Calculated properties

With DFT-LDA, we obtain for tetragonal WCr2PtP [P4/mmm] (remark: doubtful: it includes the strain energy of another functional's geometry) a formation energy of 0.73 eV/atom.
With r2SCAN+D3(BJ), we obtain for alpha-UH2O4 ((100) in-plane biaxial strain of +3%) a hole mass (harmonic mean over directions) of 2.054 m_e, an energy relative to the unstrained cell of 5.969 meV/atom and a mean in-plane stress, positive in tension of 2.689 GPa.
With DFT (PBEsol), we obtain for triclinic Mg2As2O7 [P-1] a volume of 12.0 Å³/atom. Experiment gives Mg2As2O7 (C2/m) a volume of 11.77 Å³/atom (diffraction).
Calculations on ZrPdGe [Pnma] with AM05 yield a volume of 16.8 Å³/atom.
Calculations on orthorhombic TaNbRu2Ir4 [Pmm2] with MACE-MPA-0 (machine-learned potential) yield a formation energy of -0.51 eV/atom.
Calculations on cubic Laves phase YCo2 [Fd-3m] (+1.6% biaxial strain in the (111) plane, other dimensions held) with DFT (PBEsol) yield a net magnetic moment of 0.60 μB/atom. Experimentally, unstrained YCo2 (amorphous) has a saturation moment per atom of 1.07 μB (approximate, moment per Co atom).
With PET-OMat-S (machine-learned potential), we obtain for PdCr2Te4 [C2/m] (remark: not the ground state; without LO-TO splitting) a highest zone-center phonon frequency of 208 cm-1.
With DFT (r2SCAN), we obtain for monoclinic Rb3KHg2Pb2 [Pm] (remark: doubtful: the gap is so narrow that the bands may be inverted) a hole mass (harmonic mean over directions) of 0.697 m_e.
Calculations on tetragonal V4Zr [I4/m] with DFT (r2SCAN) yield a volume of 15.3 Å³/atom.
Calculations on monoclinic UCu2P2O10 [C2/m] ((010) in-plane biaxial strain of +2%) with SevenNet-0 (machine-learned potential) yield an energy relative to the unstrained cell of 3.459 meV/atom and a mean in-plane stress, positive in tension of 2.000 GPa.
With r2SCAN+SOC, we obtain for orthorhombic Al4N2AsSb [Pmm2] ((100) in-plane biaxial strain of +2%) a density of states within about 0.2 eV of the Fermi level of 0.180 states/eV per atom.
With r2SCAN+rVV10, we obtain for monoclinic C2H6Hg [P21/c] (at 0.5 gigapascals) a mean electron effective mass of 0.81 m_e.
Calculations on trigonal Nb2Mo2CN3 [P3m1] (at 1.5 gigapascals) with PET-OMAD-S (machine-learned potential) yield a volume of 10.3 Å³/atom.
Calculations on monoclinic Sn3SSeTe [C2] (ordered C2 structure with 71% unlike-atom pairs) with optB88-vdW yield an energy relative to the Imm2 order of -3.201 meV/atom.
With rev-vdW-DF2, we obtain for rhombohedral VMoS2Te2 [R3m] a density of states within about 0.2 eV of the Fermi level of 0.326 states/eV per atom, a spin polarisation near the Fermi level of -63.11 % and a largest spin moment on one atom of 0.674 μB.
With MS1, we obtain for cubic CoNi [Pm-3m] a volume of 11.1 Å³/atom.
Calculations on rhombohedral CaBi3Fe3TiO12 [R3] (lattice fixed to that of SrBi3Fe3TiO12) with PBEsol+DMFT yield a largest lasting moment of a d shell in the paramagnet of 4.699 μB and a largest instantaneous moment of a d shell of 4.727 μB.
With MACE-MPA-0 (machine-learned potential), we obtain for rhombohedral CdScSbS [R3m] a lowest optical phonon at the zone centre (negative if imaginary) of 30.78 cm⁻¹.
With AM05, we obtain for tetragonal Y4AuZn [P4/mmm] (remark: doubtful: it includes the strain energy of another functional's geometry) a formation energy of -0.35 eV/atom.
With DFT (PBEsol), we obtain for trigonal Be3Hg3SeTe5 [P3m1] (-1% [0001] uniaxial strain) an energy relative to the unstrained cell of 0.811 meV/atom and a uniaxial stress, positive in tension of -0.953 GPa.
Calculations on VZnGa [P63/mmc] (at 1.5 GPa) with DFT (r2SCAN) (remark: doubtful) yield a volume of 14.1 Å³/atom.
With DFT (r2SCAN), we obtain for tetragonal GdSH [P4/nmm] (at 4 gigapascals) a net magnetic moment of 2.33 μB/atom.
With MACE-MPA-0 (machine-learned potential), we obtain for tetragonal MnWB [P4/mbm] (remark: without LO-TO splitting) a highest zone-center phonon frequency of 583 cm-1.
With MGGAC, we obtain for rhombohedral TaS2 [R-3m] (at 6 gigapascals) a reflectance at 589 nm of 40.04 %, a refractive index at 589 nm of 2.088, an extinction coefficient at 589 nm of 2.096, a refractive index at 193 nm of 2.774 and an extinction coefficient at 193 nm of 1.653.